Calculated properties

Compound; Space group; measured; Functional; Result
chalcopyrite AgInS2; I-42d; volume = 24.16 Å³/atom (diffraction); DFT (PBE); volume 25 Å3/atom
CdCsDySe₃; Cmcm, No. 63; -; rVV10; formation energy from the elements -1.4 eV/atom
PRbSe₆; Pca2₁, No. 29; a = 11.776, b = 6.858, c = 11.46 Å (293 K, diffraction, on the paper's own axes); DFT (PBEsol); "lattice constant a 11.870 Å; lattice parameter b 6.769 Å; unit-cell parameter c 11.206 Å"
potassium red bronze (KMo₃O₉); -; -; B3LYP; Mo spin moment 0.00 μ_B
OSeTh; P4/nmm, No. 129; -; HSEsol; formation energy from the elements -3.2 eV/atom
antiperovskite Fe₄N; -; a = 3.8 Å (γ' (cubic)); r2SCAN+D4; lattice constant a 3.782 Å
chalcopyrite CuSe₂Tl; -; -; revTPSS; calculated band gap 0.0 eV
BaF₄Zn; Cmc2₁, No. 36; -; rVV10; "single-crystal elastic constant C33 77.6 GPa; single-crystal elastic constant C44 17.9 GPa; single-crystal elastic constant C66 27.6 GPa"
chalcopyrite CuFeS₂; -; ordered moment = 3.85 μB (chalcopyrite, tetragonal, for Fe, powder neutron diffraction); MS2; Fe spin moment 3.29 μ_B
B1 AsDy; -; formation enthalpy = -78.1 kcal/mol, or -1.69 eV/atom (NaCl structure); vdW-DF2; formation energy from the elements -1.5 eV/atom
CsInCl3; I4/m; -; PBE0; volume 33 Å3/atom
BCo; Pnma, No. 62; volume = 7.86 Å³/atom (diffraction); MACE-MPA-0 (a learned potential that was trained on PBE), at its own relaxed structure and not DFT's; volume 8 Å3/atom